Simulation summary

MoMgN2 in P6_3/mmc / the learned potential PET-MAD, at its own relaxed structure and not DFT's / volume in a learned potential, at its own relaxed structure 9.62 Å³ per atom / formation energy in a learned potential, at its own relaxed structures -1.071 eV per atom / energy above rivals in a learned potential, at its own relaxed structures -238 meV per atom; vs measured: volume = 9.68 Å³/atom (298 K, diffraction)
Ga14B11 in P1 / the learned potential PET-MAD, at its own relaxed structure and not DFT's / volume in a learned potential, at its own relaxed structure 14.15 Å³ per atom / formation energy in a learned potential, at its own relaxed structures 0.196 eV per atom / energy above rivals in a learned potential, at its own relaxed structures 196 meV per atom